First-principles data

compound, symmetry, system, measured, theory, result
hexagonal BiTaSe2, "P-6m2, no. 187", -, -, r2SCAN+rVV10, "transport spin polarization (negative if minority spins dominate) 0.00 %; rms Fermi velocity 9.14 10⁵ m/s; minimum plasma frequency over all directions 1.62 eV; ρ × λ 21.7 10⁻¹⁶ Ω m²; ρλ along the best axis 15.6 10⁻¹⁶ Ω m²; resistivity × electron MFP, worst axis 98.5 10⁻¹⁶ Ω m²"
orthorhombic K2AgAu, "Cmcm, no. 63", -, -, r2SCAN+rVV10, average volume per atom 29.2 A^3/atom
rhombohedral Na2Zn11Al6, "R-3m, no. 166", -, -, PBEsol, theoretical energy gap 0.00 eV
hexagonal ordered W0.5Mo0.5Se2, "P-6m2, no. 187", carriers: holes, -, "PBEsol, with the gap widened to HSE06's", ε∞ (scissor-corrected to the HSE06 gap) 12.5; static permittivity εs (HSE06-corrected band gap) 12.9
TaNb2Sn, Ama2, -, -, r2SCAN, density 10.83 g/cm^3; formation energy ΔEcp relative to the most competing phases 2 meV atom⁻¹; cohesive energy 6.20 eV per atom; DOS at EF 1.23 per eV per atom
rhombohedral MnNi4Al2Si, "R-3m, no. 166", -, -, "r2SCAN, with independent particles", "film extinction coefficient at 193 nm 2.03; refractive index n of the film at 193 nm 2.11; layer thickness d (OD = 3, λ = 193 nm) 52 nm"
rhombohedral SmFeO3, "R3c, no. 161", -, "SmFeO3 (orthorhombic perovskite, Pnma): bulk modulus 183 GPa (powder, synchrotron XRD in diamond anvil cell)", r2SCAN+U, bulk elastic modulus 152 GPa
tetragonal ordered Hg0.5Cd0.5Te, "I-42d, no. 122", "temperature: 600, bands: hse06, doping: 19", -, "Boltzmann transport at a constant relaxation time (r2SCAN's bands fitted to HSE06's, with spin-orbit coupling)", "p-type Seebeck coefficient S (10¹⁹ cm⁻³, 600 K, CRTA) 343 μV/K; conductivity effective mass m*c for 10¹⁹ cm⁻³ p-type doping at 600 K 0.51 m0; complexity factor at 600 K under 10¹⁹ cm⁻³ hole doping 1.7; p-type PF_max (600 K, τ = 10 fs) 14.3 μW/(cm K²); best-axis power factor S²σ at optimal hole doping at 600 K for a relaxation time of 10 fs 14.4 μW/(cm K²); p-type PF_best/PF_worst at 600 K and the optimal doping for the best axis 1.0"
monoclinic HfSnO4, "P2/c, no. 13", "temperature: 300, grain: 20", -, Boltzmann equation in r2SCAN, "directionally averaged lattice thermal conductivity κL at room temperature from the r2SCAN phonon BTE 16.65 W/m-K; lowest directional κL at room temperature (r2SCAN, phonon BTE) 13.14 W/m-K; ratio of largest to smallest principal lattice thermal conductivity at room temperature from the phonon Boltzmann equation at the r²SCAN level 1.46; average frequency-normalised phonon linewidth at room temperature (Boltzmann transport, r2SCAN) 1.07 %; off-diagonal share of the lattice thermal conductivity at room temperature from r2SCAN Boltzmann transport 1.84 %; r²SCAN κl,avg at room temperature and grain size d = 20 nm 5.4 W/m-K"
YCl3, R-3c, -, -, G0W0@r2SCAN (with r2SCAN's spin-orbit coupling added), "theoretical lowest direct G₀W₀ quasiparticle gap including SOC 7.78 eV; theoretical ΔEg (direct minus fundamental, SOC-corrected G0W0) 0.16 eV"
tetragonal NiPdS2, "P42/m, no. 84", temperature: 300, -, "Boltzmann equation in PET-MAD, on a structure that the potential relaxed and DFT didn't", "average κL at room temperature (MLIP, BTE) 27.36 W/m-K; lattice contribution to the thermal conductivity at room temperature, maximum over all directions (Boltzmann transport, machine-learnt potential) 27.73 W/m-K; κL along the lowest-κ direction at room temperature (MLIP, BTE) 27.17 W/m-K; anisotropy factor κ_lat(max)/κ_lat(min) at room temperature from the BTE with MLIP force constants 1.02; isotropic average of κl at room temperature in the absence of isotopic disorder (MLFF-based Boltzmann transport calculation) 29.46 W/m-K; avg. phonon linewidth/frequency (300 K, BTE, ML potential) 0.38 %"
tetragonal CsZnInAs2, "I-4m2, no. 119", -, -, HSE06+D3, enthalpy of formation -0.47 eV per atom
CsRbCdSiSe4, Pca21, -, -, HSE06, theoretical energy gap 2.99 eV
ScGe2SbTe6, R3, -, -, HSE06, theoretical energy gap 1.39 eV
cubic Rb4Zn9Sb14, "P23, no. 195", -, -, HSE06, density 5.33 g/cm^3; formation energy ΔEcp relative to the most competing phases 47 meV atom⁻¹
K3BaHf2W2O12, P-4m2, (001) surface, -, r2SCAN+rVV10, specific surface energy 1.32 J/m^2
rhombohedral LiY2MgZrN4, "R3m, no. 160", -, -, r2SCAN, average volume per atom 12.5 A^3/atom
MgHgAuAlO4, P2/m, -, -, r2SCAN with independent particles and HSE06's gap, difference in optical absorption threshold between polarizations 1.33 eV; high-frequency dielectric constant ε∞ in the independent-particle approximation 6.51; maximum theoretical power conversion efficiency (PCE) of a solar absorber layer 500 nm thick 20.0 %; linear absorption coefficient at a wavelength of 589 nm 2.78 per μm
cubic PtCu3Ga4Al4, "P-43m, no. 215", -, -, r2SCAN, density 6.67 g/cm^3; formation energy ΔEcp relative to the most competing phases 20 meV atom⁻¹; cohesive energy 3.92 eV per atom; DOS at EF 0.27 per eV per atom
B4As3P, P-43m, -, -, r2SCAN, bulk elastic modulus 148 GPa
rhombohedral Li2Zn2S3, "R-3m, no. 166", -, -, "MPB, on r2SCAN with the gap of HSE06", minimum wavelength for anomalous GVD in a waveguide 683 nm
tetragonal BeAl2SiN4, "I-4, no. 82", "temperature: 300, grain: 20, mass of: Be, mass: 27.0", -, "Boltzmann equation in r2SCAN, with Be's mass set to 27", off-diagonal share of the phonon thermal conductivity at room temperature from r2SCAN Boltzmann transport with one atomic species assigned a different mass 0.00 %; r2SCAN BTE 4ph share of heat-carrying phonon scattering at room temperature with mass substitution on one element 2.0 %; phonon MFP at 50% κL accumulation at room temperature from the r2SCAN BTE with the atomic mass of one element modified 118.2 nm; lattice thermal conductivity along the a axis at room temperature from the Boltzmann transport equation in r2SCAN with the atomic mass of one element changed 84.82 W/m-K; phonon thermal conductivity along the b axis at room temperature from r²SCAN Boltzmann transport calculations with the mass of one atomic species modified 84.82 W/m-K; c-axis lattice thermal conductivity at room temperature from the Boltzmann transport equation in r2SCAN with the atomic mass of one element altered 76.81 W/m-K
NiAl8Ge, P4/mmm, -, -, r2SCAN, G 35 GPa; E-modulus 95 GPa
monoclinic LiMoO2, "C2/m, no. 12", -, -, r2SCAN+U, density 5.53 g/cm^3; formation energy ΔEcp relative to the most competing phases -33 meV atom⁻¹